Simulation summary

EAM (force field) gives W3Ag (P2/m) a G_Hill of 108.2 GPa, a VRH-averaged elastic modulus E of 283.4 GPa, a Poisson's ratio (Hill) of 0.310, a speed of sound (longitudinal, polycrystalline) of 4.899 km/s, an isotropic aggregate V_S of 2.571 km/s and a θ_D from the mean sound velocity of 334.7 K.
Measurements on Li2AgGe (R-3m) at ambient pressure find a volume of 15.20 Å³/atom (150 K, diffraction). DFT (r2SCAN) predicts that Li2AgGe (R-3m) (at 6 GPa) has a cell volume per atom of 14 Å³ per atom.
DFT-LDA predicts that LaLuO3 (R-3c) has a frequency of the lowest Γ-point optical mode (negative values denote imaginary frequencies) of -122.7 cm⁻¹.
rSCAN gives a 2D sheet of CdZnI4 an EA of 4.0 eV.
SevenNet-0 (machine-learned potential) predicts that InGa2AlS6 (R3) has a bulk modulus B of 74 GPa.
DFT (PBEsol) gives MnFeNi6 (P4/mmm) (-0.75% isotropic strain within the (110) plane) a total magnetic moment per atom of 1.2 μB per atom.
hybrid DFT (HSE06) gives GeBi2S2Te2 (Cm) a theoretical E_g^dir of 0.579 eV.
DFT (PBE) gives Ga4AlAs5 (Cm) (+1% strain applied along the [010] axis) an electron band mass of 0.03 m_e.
DFT-LDA gives Ru2CoAl3 (Pmmm) a cell volume per atom of 12 Å³ per atom.
PBE+U predicts that GdFe6Al6 (Immm) has an a of 4.995 Å, a b-axis lattice constant of 8.530 Å and a c of 8.655 Å.
PET-OMat-S+D3(BJ) (machine-learned potential) gives Ga2InN3 (P-3m1) (-1% strain applied along the [11-20] axis) an energy relative to the unstrained structure of 1.002 meV/atom and an axial stress under uniaxial loading (tensile positive) of -3.108 GPa.
LAK gives SnGeSi2O8 (C2) a theoretical VBM–CBM gap of 4.1 eV.